Simulation summary

1. MgB$_{2}$C$_{2}$ (space group #58): HSE calculated bandgap energy 2.25 eV
2. Sr$_{2}$Ca$_{2}$IBr$_{7}$ (space group #8): r²SCAN+rVV10 calculated bandgap energy 4.66 eV
3. HfTaW$_{2}$Si$_{2}$ (space group #42): r²SCAN calculated bandgap energy 0.00 eV
4. Pt$_{5}$Cu (space group #38): AM05 calculated bandgap energy 0.00 eV
5. zinc-blende InSb (space group #216), ε_[110] = +2.4%, uniaxial: HSE (remark: doubtful: the gap is so narrow that the bands may be crossed or inverted) calculated bandgap energy 0.09 eV [experimental value: unstrained InSb (zincblende, F-43m): band gap = 0.17 eV (300 K)]
6. TaNbSi2P2 (space group P4mm): BEEF-vdW calculated bandgap energy 0.00 eV
7. Mg6SO3Se2 (space group P1): GGA-PBEsol calculated bandgap energy 1.67 eV
8. GaAl2P3 (space group P3m1), +1% uniaxial strain along [0001]: HSE06@PBE calculated bandgap energy 2.23 eV
9. MgCd5Ir4Ag2 (space group I4/mmm): rev-vdW-DF2 calculated bandgap energy 0.00 eV
10. NiCuC4N4 (space group Cmcm): PBEsol+SOC calculated bandgap energy 0.40 eV [experimental value: band gap = 2.7 eV (powder, diffuse reflectance edge)]
11. RbInO$_{2}$ (space group #160), lattice parameters set to KInO$_{2}$ values: HSEsol calculated bandgap energy 4.14 eV
12. CdHg$_{2}$Zn$_{3}$Te$_{6}$ (space group #156): GGA-PBEsol (remark: doubtful: the gap is so narrow that the bands may be crossed or inverted) calculated bandgap energy 0.03 eV
13. MgYNO (space group P4/mmm): SCAN calculated bandgap energy 1.54 eV
14. Bi2Sb2STe5 (space group R3m): r²SCAN+rVV10 calculated bandgap energy 0.53 eV
15. 2H-MoTe$_{2}$, under an applied pressure of 3 GPa: HSE calculated bandgap energy 0.97 eV [experimental value: MoTe2 (P63/mmc) at ambient pressure: band gap = 1.0 eV (single crystal, resistivity versus temperature)]
16. Cd$_{2}$ZnS$_{2}$Te (space group #119): SCAN+rVV10 calculated bandgap energy 0.87 eV